DFT (PBE) gives the (10-10) surface of HgSe (mercury selenide) in P3221 (d_slab = 12.4 Å) a calculated smallest direct gap of 1.356 eV. Measurements on bulk HgSe (F-43m) find a band gap of 0.0 eV (zero-gap material).
PBE+D3(BJ) predicts that a free-standing 2D crystal of ordered Sb2S1.5Se1.5 in Pm (2L) has a calculated smallest direct gap of 1.115 eV. Experimentally, Sb2S1.5Se1.5 (alloy, Pnma) has a band gap of 1.33 eV (nanostructure, optical absorption).
DFT-LDA predicts that WSTe in Cm has a calculated smallest direct gap of 1.357 eV.
HSE06 hybrid DFT predicts that LaTeF (100) in P4/nmm (d_slab = 8.5 Å) has a calculated smallest direct gap of 2.303 eV.
DFT (PBEsol) gives ordered Ge0.5Si0.5O2 (100) in P-421m (d_slab = 4.4 Å) a calculated smallest direct gap of 3.687 eV.
HSE06 hybrid DFT predicts that a free-standing 2D crystal of β-InSe in P63/mmc (2L) has a calculated smallest direct gap of 1.827 eV. Experimentally, bulk InSe (P63/mmc) has a band gap of 1.34 eV (single crystal, 17 K, optical absorption edge).
DFT (PBE) gives pyrite-type ZnSe2 in Pa-3 a calculated smallest direct gap of 0.885 eV.
HSEsol gives zinc-blende Si0.5Ge0.5 (110) (H-capped slab of thickness 7.9 Å) a calculated smallest direct gap of 1.826 eV.